First-principles data

Within HSE06@PBE, C substituting for N (site 3 of 4) in alpha-Si3N4 [P31c] (1 in 16) is found to have a calculated widest DOS gap near the Fermi level EF of 3.285 eV, a calculated HOMO-LUMO energy gap ΔEHL of 2.014 eV, a total magnetization of the cell of 1 μB and a maximum spin magnetic moment on a single atom of 0.231 μB. Experiment gives undoped Si3N4 (P31c) an optical gap of 5.6 eV (powder, diffuse reflectance edge).

Within DFT-LDA, a neutral As vacancy in zinc-blende GaAs [F-43m] (32-atom cell) is found to have a calculated widest DOS gap near the Fermi level EF of 0.505 eV and a calculated HOMO-LUMO energy gap ΔEHL of 0.000 eV. When undoped GaAs (F-43m) is measured, the band gap is 1.4 eV (300 K).

Silicon incorporated on the nitrogen sublattice in CuAu-ordered GaAlN2 (25% Si) was studied in mBJ, where its calculated widest DOS gap near the Fermi level EF equals 0.239 eV and its calculated HOMO-LUMO energy gap ΔEHL equals 0.000 eV.

HfZrS4 [P-3m1] (under +1.5% of biaxial strain in the (0001) plane) was studied in HSE06 hybrid DFT, where its calculated widest DOS gap near the Fermi level EF equals 1.560 eV and its calculated HOMO-LUMO energy gap ΔEHL equals 1.560 eV.

Within HSE06 hybrid DFT, a neutral Pt vacancy in half-Heusler TiPtSn [F-43m] (24-atom cell) is found to have a calculated widest DOS gap near the Fermi level EF of 0.787 eV and a calculated HOMO-LUMO energy gap ΔEHL of 0.787 eV.

GeSi5 [P-1] was studied in HSE06@PBE, where its calculated widest DOS gap near the Fermi level EF equals 1.178 eV and its calculated HOMO-LUMO energy gap ΔEHL equals 1.178 eV.

Neutral hydrogen in an interstitial position in rutile (TiO2) (24-atom cell) was studied in DFT (PBE), where its calculated widest DOS gap near the Fermi level EF equals 2.112 eV and its calculated HOMO-LUMO energy gap ΔEHL equals 0.000 eV. In experiments on undoped TiO2 (rutile, P42/mnm), the band gap is 3.0 eV.

Within HSE03, BiInO3 [R32] is found to have a calculated widest DOS gap near the Fermi level EF of 2.609 eV and a calculated HOMO-LUMO energy gap ΔEHL of 2.609 eV.

GeSiO4 [P21/c] was studied in DFT (PBE), where its calculated widest DOS gap near the Fermi level EF equals 2.644 eV and its calculated HOMO-LUMO energy gap ΔEHL equals 2.644 eV.

Within HSE06 hybrid DFT, ZrSSe [P3m1] is found to have a calculated widest DOS gap near the Fermi level EF of 0.911 eV and a calculated HOMO-LUMO energy gap ΔEHL of 0.911 eV. In the lab, ZrSSe (alloy, P-3m1) shows a band gap of 1.32 eV (optical absorption).

The neutral oxygen vacancy (site 3 of 4) in SnGe2SiO8 [P2] (24-atom cell) was studied in DFT (PBEsol), where its calculated widest DOS gap near the Fermi level EF equals 1.820 eV and its calculated HOMO-LUMO energy gap ΔEHL equals 1.820 eV.

rutile MnF2 was studied in HSE06 hybrid DFT, where its calculated widest DOS gap near the Fermi level EF equals 4.888 eV, its calculated HOMO-LUMO energy gap ΔEHL equals 4.888 eV and its maximum spin magnetic moment on a single atom equals 4.632 μB. Experiment gives it a band gap of 9.0 eV (rutile) and an ordered moment of 5 μB (rutile, for Mn).

Within HSE06 hybrid DFT, lead incorporated on the indium sublattice (site 2 of 4) in In4AlP5 [Cm] (1 in 12) is found to have a calculated widest DOS gap near the Fermi level EF of 0.863 eV and a calculated HOMO-LUMO energy gap ΔEHL of 0.000 eV. Experiment gives Al0.2In0.8P (P63mc) a band gap of 1.8 eV (nanostructure, 300 K, broad cathodoluminescence peak assigned to the shell).

Within HSE06@PBE, Al4P3As [Amm2] (under -1.2% of biaxial strain in the (001) plane) is found to have a calculated widest DOS gap near the Fermi level EF of 1.878 eV and a calculated HOMO-LUMO energy gap ΔEHL of 1.878 eV.

Within HSE06@PBE, zirconium incorporated on the hafnium sublattice in HfSnS3Se [P3m1] (1 in 4) is found to have a calculated widest DOS gap near the Fermi level EF of 1.180 eV and a calculated HOMO-LUMO energy gap ΔEHL of 1.180 eV.

Within HSE06@PBE, the neutral oxygen vacancy (next to 1 Al) in In2GaAlO6 [P-6m2] (30-atom cell) is found to have a calculated widest DOS gap near the Fermi level EF of 1.710 eV and a calculated HOMO-LUMO energy gap ΔEHL of 1.019 eV.